At the DFT (PBEsol) level, cubic Cu₆AlGaPtO₈ (F4̄3m, No. 216) shows a density of states within about 0.4 eV of the Fermi level of 0.916 states/eV per atom, a spin polarisation near the Fermi level of -30.22 % and a largest spin moment on one atom of 0.474 μB. According to DFT-LDA, tetragonal MgY₂Se₄ (I4̄, No. 82) has a volume of 30.4 Å³/atom. According to r2SCAN-L, orthorhombic Cu₃TeF₈ (C222, No. 21) has a net magnetic moment of 0.08 μB/atom. According to PET-OMAD-S (machine-learned potential), trigonal NbMoMgC (P3̄m1, No. 164) has a volume of 14.8 Å³/atom. At the vdW-DF2 level, La3BiSe2 (P-3m1) (at 1.5 GPa) shows a calculated band gap of 0.00 eV. According to HSE06 hybrid DFT, cubic HgZn₃S₄ (P4̄3m, No. 215) (P-43m order) has a lattice constant a of 5.548 Å, a density of 5.104 g/cm³ and a mean distance to the nearest neighbour of 2.384 Å. According to DFT (PBEsol), hexagonal V₄AuAlB₂ (P6̄m2, No. 187) (remark: without LO-TO splitting) has a highest zone-center phonon frequency of 709 cm-1. Measurements on unstrained Si (4-layer polytype, P63/mmc) find a band gap of 1.2 eV (optical transmission). At the HSE06 hybrid DFT level, lonsdaleite silicon (-1.2% biaxial strain in the (11-20) plane) shows a calculated band gap of 0.72 eV. At the r2SCAN meta-GGA level, triclinic CsIBr₆ (P1̄, No. 2) shows a hole mass (harmonic mean over directions) of 1.260 m_e. At the DFT-LDA level, monoclinic Li₄CdN₂ (C2/m, No. 12) (+1.2% biaxial strain in the (0001) plane) shows a hole mass (harmonic mean over directions) of 1.169 m_e, an energy relative to the unstrained cell of 1.393 meV/atom and a mean in-plane stress, positive in tension of 1.729 GPa. At the DFT (PBEsol) level, cubic MgPdNiIn (F4̄3m, No. 216) shows a volume of 15.4 Å³/atom. According to r2SCAN meta-GGA, Ru5Pt2Si2Ge2 (P3m1) has a density of states within about 0.4 eV of the Fermi level of 0.715 states/eV per atom. According to AM05, trigonal Ru₆PtNi₂ (P3̄m1, No. 164) has a density of states within about 0.2 eV of the Fermi level of 1.272 states/eV per atom. According to DFT-LDA, cubic NaMoF₆ (Fm3̄m, No. 225) has a net magnetic moment of 0.12 μB/atom. According to r2SCAN meta-GGA, K2CdSiTe4 (Fmm2) (+1.5% biaxial strain in the (010) plane) has a volume of 34.2 Å³/atom. According to B1WC, triclinic C₁₂H₁₈Cd₂Cl₄N₆S₂ (P1̄, No. 2) has a calculated smallest direct gap of 4.399 eV. According to HSE06 hybrid DFT, rhombohedral Nb₄PbC₂ (R3̄m, No. 166) has a density of states within about 0.2 eV of the Fermi level of 0.538 states/eV per atom. At the r2SCAN+rVV10 level, monoclinic HfMnSe₄ (C2/m, No. 12) shows a volume of 23.3 Å³/atom. At the r2SCAN meta-GGA level, monoclinic Ag₈Cu (C2/m, No. 12) (+4.5% biaxial strain in the (100) plane) (remark: doubtful: two programs disagree under PBEsol) shows a lattice constant a of 9.531 Å, a shortest distance from Cu to its first shell of neighbours of 2.661 Å and a longest distance from Cu to its first shell of neighbours of 3.094 Å. When unstrained PbO2 (β, P42/mnm) is measured, the optical gap is 1.7 eV. According to HSE06 hybrid DFT, α-lead dioxide (-2.4% uniaxial strain along [100], other dimensions held) has a calculated band gap of 0.33 eV. At the DFT-LDA level, rhombohedral Sr₂AsBr (R3̄m, No. 166) shows an elastic Debye temperature of 233.7 K. At the PET-OMat-S (machine-learned potential) level, monoclinic CuFeP₂ (P2₁/m, No. 11) shows a formation energy of -0.24 eV/atom. At the WC level, tetragonal Mg₅Zr₄ (I4/mmm, No. 139) (-2% biaxial strain in the (110) plane) shows a density of states within about 0.2 eV of the Fermi level of 0.739 states/eV per atom. According to HSE06 hybrid DFT, CdHgZn2S4 (Aem2) has a calculated band gap of 2.09 eV.